Calculated properties

Within MACE-MPA-0 (machine-learned potential), In₂GaAlS₆ in R3 (remark: without LO-TO splitting) is found to have a highest phonon wavenumber at q = 0 (without LO–TO splitting) of 328 cm-1.

Within PET-OMat-S+D3(BJ) (machine-learned potential), Cd₂AsBr in R3m (remark: without LO-TO splitting) is found to have a highest phonon wavenumber at q = 0 (without LO–TO splitting) of 212 cm-1.

PbGe in F4̄3m was studied in PBE (remark: without LO-TO splitting), where its highest phonon wavenumber at q = 0 (without LO–TO splitting) equals 167 cm-1.

LaCuOSe in P4/nmm was studied in r2SCAN (remark: without LO-TO splitting), where its highest phonon wavenumber at q = 0 (without LO–TO splitting) equals 445 cm-1.

AuGa₂ in Fm3̄m was studied in PBE+D3 (remark: without LO-TO splitting), where its highest phonon wavenumber at q = 0 (without LO–TO splitting) equals 153 cm-1.

As measured, Te (P3121) has a highest zone-centre phonon of 142 cm⁻¹ (Raman). trigonal Te in P3121 was studied in vdW-DF-C09 (remark: without LO-TO splitting), where its highest phonon wavenumber at q = 0 (without LO–TO splitting) equals 116 cm-1.

When HfNCl (R-3m) is measured, the highest zone-centre phonon is 633 cm⁻¹ (Raman spectroscopy). Within r²SCAN+rVV10, HfNCl in R-3m (remark: without LO-TO splitting) is found to have a highest phonon wavenumber at q = 0 (without LO–TO splitting) of 643 cm-1.

Within MACE-MPA-0 (machine-learned potential), W₂MoSi₆ in C222 ((001) biaxial strain, ε = -0.75%) (remark: without LO-TO splitting) is found to have a highest phonon wavenumber at q = 0 (without LO–TO splitting) of 429 cm-1.

Within MACE-MPA-0 (machine-learned potential), CoPt2Cu in P2/m (remark: without LO-TO splitting) is found to have a highest phonon wavenumber at q = 0 (without LO–TO splitting) of 227 cm-1.

Within r2SCAN, SrCd2Sb2 in P-3m1 (remark: without LO-TO splitting) is found to have a highest phonon wavenumber at q = 0 (without LO–TO splitting) of 136 cm-1.

Within MACE-MPA-0 (machine-learned potential), CdAuSb in P4/nmm (remark: without LO-TO splitting) is found to have a highest phonon wavenumber at q = 0 (without LO–TO splitting) of 137 cm-1.

Within PBE, PtIn2 in Fm-3m (on the lattice of PtSn2) (remark: without LO-TO splitting) is found to have a highest phonon wavenumber at q = 0 (without LO–TO splitting) of 120 cm-1.

Pt3Cd7 in Im-3m was studied in PET-OMAD-S (machine-learned potential) (remark: without LO-TO splitting), where its highest phonon wavenumber at q = 0 (without LO–TO splitting) equals 196 cm-1.

Within SevenNet-0 (machine-learned potential), GaSc₇N₈ in Pmm2 (remark: without LO-TO splitting) is found to have a highest phonon wavenumber at q = 0 (without LO–TO splitting) of 683 cm-1.

Cd₅S₂SeTe₂ in R3m (ε_[0001] = -0.75%, uniaxial) was studied in Stillinger-Weber (force field) (remark: without LO-TO splitting), where its highest phonon wavenumber at q = 0 (without LO–TO splitting) equals 350 cm-1.

D03-ordered triiron aluminide (under an applied pressure of 10 GPa) was studied in MEAM (force field) (remark: without LO-TO splitting), where its highest phonon wavenumber at q = 0 (without LO–TO splitting) equals 367 cm-1.

Within EAM (force field), FePtNi in Imm2 (remark: without LO-TO splitting) is found to have a highest phonon wavenumber at q = 0 (without LO–TO splitting) of 259 cm-1.

GeSi2 in C2/m (+3% biaxial strain in the (001) plane, other dimensions held) was studied in PET-MAD-S 1.6 (machine-learned potential) (remark: without LO-TO splitting), where its highest phonon wavenumber at q = 0 (without LO–TO splitting) equals 464 cm-1.

YSc₂InN₄ in I4/mmm (ε_[100] = +1.5%, uniaxial) was studied in PET-MAD-S 1.6 (machine-learned potential) (remark: without LO-TO splitting), where its highest phonon wavenumber at q = 0 (without LO–TO splitting) equals 542 cm-1.

Within MEAM (force field), hcp Li in P63/mmc (+1.8% shear strain between [11-20] and [1-100]) (remark: without LO-TO splitting) is found to have a highest phonon wavenumber at q = 0 (without LO–TO splitting) of 252 cm-1.

V2Se5 in I4/mmm was studied in PBEsol (remark: without LO-TO splitting), where its highest phonon wavenumber at q = 0 (without LO–TO splitting) equals 332 cm-1.

In the lab, V2O5 (Pmmn) shows a highest zone-centre phonon of 992 cm⁻¹ (Raman spectroscopy). Within PET-OMat-S (machine-learned potential), vanadium pentoxide (V₂O₅) in R3̄m (remark: without LO-TO splitting) is found to have a highest phonon wavenumber at q = 0 (without LO–TO splitting) of 1023 cm-1.

Within PBEsol, Al₂CS in P3m1 (remark: without LO-TO splitting) is found to have a highest phonon wavenumber at q = 0 (without LO–TO splitting) of 727 cm-1.

Within r2SCAN, InGaO₃ in R3c (remark: without LO-TO splitting) is found to have a highest phonon wavenumber at q = 0 (without LO–TO splitting) of 657 cm-1.

Within MACE-MPA-0 (machine-learned potential), NbMoN2 in P-3m1 (remark: without LO-TO splitting) is found to have a highest phonon wavenumber at q = 0 (without LO–TO splitting) of 575 cm-1.

CdGa5P4 in R3m was studied in GFN1-xTB (tight binding) (remark: without LO-TO splitting), where its highest phonon wavenumber at q = 0 (without LO–TO splitting) equals 312 cm-1.

Within PBEsol, InAlSb₂ in I4̄2d ((001) biaxial strain, ε = +3%) (remark: without LO-TO splitting) is found to have a highest phonon wavenumber at q = 0 (without LO–TO splitting) of 292 cm-1.

beta-nickel monoaluminide was studied in PBEsol (remark: without LO-TO splitting), where its highest phonon wavenumber at q = 0 (without LO–TO splitting) equals 304 cm-1.

Measurements on unstrained BaTiO3 (Amm2) find a highest zone-centre phonon of 532 cm⁻¹ (Raman scattering). Within PBE, orthorhombic barium titanate ((100) biaxial strain, ε = -1.2%) (remark: without LO-TO splitting) is found to have a highest phonon wavenumber at q = 0 (without LO–TO splitting) of 536 cm-1.

Within PBE+D3(BJ), BiSbSeTe₂ in P2₁/m ((010) biaxial strain, ε = +0.8%) (remark: without LO-TO splitting) is found to have a highest phonon wavenumber at q = 0 (without LO–TO splitting) of 170 cm-1.

Within PBE, CsCl-type ScRu ((001) biaxial strain, ε = -0.75%) (remark: without LO-TO splitting) is found to have a highest phonon wavenumber at q = 0 (without LO–TO splitting) of 214 cm-1.

Zn2SeTe in P-4m2 was studied in rev-vdW-DF2 (remark: without LO-TO splitting), where its highest phonon wavenumber at q = 0 (without LO–TO splitting) equals 196 cm-1.